Compound, Symmetry, System, Theory, Calculated minimum vertical band gap [eV], experimental value
Sn₂Ge₂SSe₃, "Pm, No. 6", +2.4% uniaxial strain along [100], PBEsol0, 2.012, -
demicheleite-(Cl) (BiSCl), -, -, PBE+D3, 1.849, band gap = 1.89 eV (experimental value quoted from Springer Materials)